Simulation summary

Nb2VN3 (Immm, #71) | MACE-MPA-0 (machine-learned potential) | E_form: -0.93 eV atom⁻¹
Nb3Sb (Pm-3n), +1% biaxial strain in the (111) plane | r2SCAN | DOS near EF (about ±0.2 eV): 0.544 states/eV per atom | strain energy: 3.125 meV per atom | average of the two in-plane principal stresses (tension taken as positive): 2.689 GPa
SnGeSb4Te8, sheet, -0.8% uniaxial strain in its plane, at right angles to a shortest lattice vector | PBE+D3(BJ) (remark: doubtful) | E_vac − E_CBM: 4.59 eV
TiNb2Si6 (C222) | PBEsol | volume: 14.2 A^3/atom
L10 NiCu, -2.4% equibiaxial strain in (001), other strain components zero | PBEsol | mean NN distance: 2.408 Å | shortest Ni nearest-neighbour distance: 2.408 Å | longest Ni–neighbour distance in the first coordination sphere: 2.459 Å
W2MoSi6 (C2/m, #12) | BLYP (remark: doubtful: it includes the strain energy of another functional's geometry) | E_form: 0.00 eV atom⁻¹
CoPtSi2 (Pmc2_1, #26), +3.38% shear deformation between [100] and [010] | PET-OMat-S (machine-learned potential) | strain energy: 5.475 meV per atom | shear stress σs: 3.836 GPa
Zr2Si3C2Ge3 (R3m, #160) | PET-OMat-S (machine-learned potential) | volume: 17.8 A^3/atom
GaNbC2 (P63mc) | PBE0 | computed minimum vertical band gap: 2.352 eV
TiOCl (Pmmn, #59) | LDA | DOS near EF (about ±0.2 eV): 0.461 states/eV per atom
Sn2CGe (P-4m2) | PET-OMAD-S (machine-learned potential) | GH: 30.62 GPa | Young's modulus (Voigt–Reuss–Hill average): 81.39 GPa | C11: 118.2 GPa | C12: 50.80 GPa | C13: 66.82 GPa | C33: 109.1 GPa
BaSrTi2O6 (Cm, #8), (001) biaxial strain, ε = +4.5% | PBEsol | strain energy: 23.73 meV per atom | average of the two in-plane principal stresses (tension taken as positive): 6.181 GPa
CdZnO2 (R3m, #160) | PBEsol0 | computed minimum vertical band gap: 1.929 eV
Zn4SnSiO8 (I-4, #82) | PBEsol | conduction-band effective mass: 0.25 m₀
LaCrGe3 (P6_3/mmc, #194), (10-10) biaxial strain, ε = +1.5% | LDA | computed electronic band gap: 0.00 eV [expt.: unstrained LaCrGe3 (hexagonal, P63/mmc): band gap = 0 eV (metallic, no gap)]
CaTaTe3 (P6_3/mmc, #194), same cell size and shape as SrTaTe3 | PBE | DOS near EF (about ±0.2 eV): 0.473 states/eV per atom